Formula & Space group & Case & Method & Remark & Highest zone-center phonon frequency [cm-1] & experimental value \\
\hline
WS$_2$ (tungsten disulfide) & P6$_3$/mmc & -2.4% biaxial strain in the (0001) plane & PBE+D3(BJ) & without LO-TO splitting & 448 & unstrained WS2 (P63/mmc): highest zone-centre phonon 438.3 cm⁻¹ (powder, 300 K, infrared reflectance) \\